DFT results

At the rev-vdW-DF2 level, orthorhombic BPS₄ in I222, orthorhombic (+2.4% biaxial strain parallel to (001)) (remark: without LO-TO splitting) shows a top optical phonon of 694 cm⁻¹.
At the r²SCAN level, HfCo2NiSi4 in Pm shows a density of 7.557 g/cm³, a mean distance to the nearest neighbour of 2.335 Å, a lattice constant a of 4.699 Å, a lattice constant b of 3.725 Å, a lattice constant c of 5.907 Å and a β of the conventional cell of 96.69 °.
At the LAK level, rhombohedral LiMoC₂ in R3̄m, rhombohedral shows a theoretical band gap of 0.0 eV.
According to HSE06@PBE, orthorhombic Cd₃F₂Br₂Cl₂ in Fmmm, orthorhombic (-1% [001] uniaxial strain) has a theoretical band gap of 3.3 eV.
At the Stillinger-Weber (force field) level, trigonal Cd₂SeTe in P3m1, trigonal shows a bulk modulus of 47 GPa.
According to PBEsol, cubic LaPbAlTiO₆ in F4̄3m, cubic (+3% [001] uniaxial strain) has an energy relative to the unstrained cell of 6.726 meV/atom and a uniaxial stress, positive in tension of 6.273 GPa.
At the PBE level, monoclinic HfZrTi₂N₂ in P2₁, monoclinic (-3.6% (010) biaxial strain, out-of-plane dimension fixed) shows a density of states within about 0.4 eV of the Fermi level of 0.498 states/eV per atom, an energy relative to the unstrained cell of 53.31 meV/atom and a mean in-plane stress, positive in tension of -17.11 GPa.
At the WC level, Na6CSe in Pmmm shows a volume of 28 Å³ per atom.
At the r²SCAN level, wurtzite BP in P63mc (+0.5% biaxial strain in the (0001) plane) shows a lowest optical phonon at the zone centre (negative if imaginary) of 223.8 cm⁻¹.
At the PBE+U level, orthorhombic BaVOF₄ in Fdd2, orthorhombic shows a net moment of 0.1 μB per atom.
According to PBE, NbW in I41/amd (-3% biaxial strain in the (110) plane, other dimensions held) has a density of states at the Fermi level of 0.589 states/eV per atom, an energy relative to the unstrained cell of 55.57 meV/atom and a mean in-plane stress, positive in tension of -18.50 GPa.
At the PBEsol level, a 2D sheet of La₂CNIBr shows a density of states within about 0.2 eV of the Fermi level of 0.241 states/eV per atom.
According to PBEsol, rhombohedral SnGeSi₆ in R3m, rhombohedral (+3.6% biaxial strain parallel to (0001)) has a volume of 23 Å³ per atom.
According to PBE, orthorhombic TaNbO₅ in Pmm2, orthorhombic (-1% [001] uniaxial strain) has a volume of 14 Å³ per atom.
According to PBE, Ti6GaBSb in P-6 (at 16 GPa) has a volume of 15 Å³ per atom.
At the PBEsol level, tetragonal TlCrTe₂ in P4/mmm, tetragonal shows a volume of 26 Å³ per atom.
At the Stillinger-Weber (force field) level, wurtzite ZnSe in P63mc (-1.2% biaxial strain in the (10-10) plane) shows a volume of 22 Å³ per atom. As measured, unstrained ZnSe (P63mc) has a volume of 22.39 Å³/atom (diffraction).
According to PBEsol, cubic PbGeSi₄N₈ in F4̄3m, cubic (remark: without LO-TO splitting) has a top optical phonon of 972 cm⁻¹.
According to PBEsol, tetragonal CoNiSi₂ in P4/mmm, tetragonal has an energy of formation of -0.4 eV per atom.
At the MACE-MPA-0+D3(BJ) (machine-learned potential) level, orthorhombic InGa₂As₃ in C222₁, orthorhombic shows an energy of formation of -0.3 eV per atom.
At the GFN1-xTB (tight binding) level, orthorhombic B₂NP in Pmm2, orthorhombic (remark: doubtful) shows a mean electron mass of 0.62 electron masses.
According to SevenNet-l3i5 (machine-learned potential), trigonal VTaMoC₃ in P3m1, trigonal has an elastic constant C44 of 141.0 GPa.
According to PET-OMat-S (machine-learned potential), monoclinic InGaAsP in Cm, monoclinic (-3% biaxial strain parallel to (010)) has an energy relative to the unstrained cell of 17.60 meV/atom and a mean in-plane stress, positive in tension of -3.835 GPa.
According to PBE+U, trigonal Mn₅Sb₃O₁₄ in P31m, trigonal has a volume of 15 Å³ per atom.
At the PET-OMat-S (machine-learned potential) level, LaInNi2O6 in R3 shows a shear modulus (Hill average) of 52.37 GPa, a Young's modulus (Hill average) of 137.1 GPa, an elastic constant C11 of 214.8 GPa, an elastic constant C12 of 107.5 GPa, an elastic constant C13 of 77.86 GPa and an elastic constant C33 of 148.5 GPa.
At the HSEsol level, orthorhombic La₂Ti₂O₇ in Cmc2₁, orthorhombic (-1.5% (010) biaxial strain, out-of-plane dimension fixed) shows a theoretical band gap of 4.3 eV. When unstrained La2Ti2O7 (monoclinic perovskite, P21) is measured, the band gap is 3.8 eV.
According to PBE, CdMg3O4 in Cm has a mean electron mass of 0.29 electron masses.
At the PBE level, rhombohedral RbAgBrI in R3m, rhombohedral shows a density of 4.600 g/cm³, a mean distance to the nearest neighbour of 3.143 Å, a lattice constant a of 4.679 Å, a lattice constant c of 22.86 Å and a mean distance from the Rb site to its 6 nearest neighbours of 3.547 Å.
According to PET-OMat-S (machine-learned potential), orthorhombic Nb₃V₃SnGe in Pmm2, orthorhombic has a shear modulus (Hill average) of 50.15 GPa and a Young's modulus (Hill average) of 135.1 GPa.
According to PET-OMat-S (machine-learned potential), Ti2CoCu in P4mm has a lowest optical phonon at the zone centre (negative if imaginary) of 166.6 cm⁻¹.
According to PBEsol, a 2D sheet of Hf₂S₂SeTe (both in-plane lattice constants changed by -2.4%) has a density of states within about 0.2 eV of the Fermi level of 0.190 states/eV per atom, an energy relative to the unstrained cell of 11.70 meV/atom and a mean in-plane stress, positive in tension of -1.919 N/m.
At the MEAM (force field) level, orthorhombic Mn₂Fe₅Ni in Amm2, orthorhombic (remark: without LO-TO splitting) shows a top optical phonon of 278 cm⁻¹.